DFT results

## CuF$_{3}$ (space group R$\bar{3}$c, #167)
r2SCAN results
cell volume per atom: 11 Å3/atom

## coccinite (HgI$_{2}$)
r2SCAN+rVV10 results
cell volume per atom: 40 Å3/atom
observed: volume 39.46 Å³/atom (diffraction)

## Tl$_{2}$Ni(H$_{2}$P$_{2}$O$_{7}$)$_{2}$·2H$_{2}$O (space group P$\bar{1}$, #2)
r2SCAN+U+rVV10 results
cell volume per atom: 11 Å3/atom

## LaGaOS2 (space group Pbcm)
r2SCAN results
cell volume per atom: 19 Å3/atom

## BaNb$_{2}$O$_{6}$ (space group Pmma, #51)
r2SCAN results
cell volume per atom: 14 Å3/atom
observed: BaNb2O6 (P21/c): volume 13.86 Å³/atom (diffraction)

## NaYTiO4 (space group Pbcm)
r2SCAN results
cell volume per atom: 12 Å3/atom

## Ti$_{3}$O (space group P$\bar{3}$1c, #163)
r2SCAN results
cell volume per atom: 14 Å3/atom
observed: volume 13.72 Å³/atom (diffraction)

## Ag$_{2}$CuAsSe$_{4}$ (space group I$\bar{4}$, #82)
r2SCAN+rVV10 results
cell volume per atom: 24 Å3/atom

## MgNiO2 (space group R-3m)
r2SCAN+U results
cell volume per atom: 9 Å3/atom

## Y$_{3}$RuO$_{6}$ (space group R$\bar{3}$, #148)
r2SCAN results
cell volume per atom: 13 Å3/atom

## anhydrite III (CaSO$_{4}$) (space group P6$_{4}$22, #181)
r2SCAN results
cell volume per atom: 15 Å3/atom
observed: volume 14.72 Å³/atom (diffraction)

## AgRhS$_{2}$ (space group R$\bar{3}$m, #166)
r2SCAN results
cell volume per atom: 19 Å3/atom